Simulation summary

r2SCAN meta-GGA run on AgPdO₂ (silver palladium oxide) (space group Pmmm) finished: formation energy = -0.40 eV per atom
r²SCAN+rVV10 run on Cd₂TeI₂ (space group I4̄m2) finished: shear modulus = 8 GPa, Young's modulus = 20 GPa
r²SCAN+rVV10 run on In₂Se₃ (indium selenide) (space group P3̄m1) finished: bulk modulus = 35 GPa; vs experimental value: In2Se3 (beta' (monoclinic, layered), C2/m): bulk modulus = 41.7 GPa (powder, synchrotron XRD in diamond anvil cell)
a learned potential, on slabs that it relaxed and DFT didn't run on ZrSnSe₄ (zirconium tin selenide) (space group Cmc2₁) finished: mean surface energy of the equilibrium shape, from slabs that a learned potential relaxed and DFT didn't = 0.33 J/m², share of the equilibrium shape on its main form of face, from slabs that a learned potential relaxed and DFT didn't = 43 %, flatness of the equilibrium shape, from slabs that a learned potential relaxed and DFT didn't = 2.36, elongation of the equilibrium shape, from slabs that a learned potential relaxed and DFT didn't = 1.96, sphericity of the equilibrium shape, from slabs that a learned potential relaxed and DFT didn't = 0.74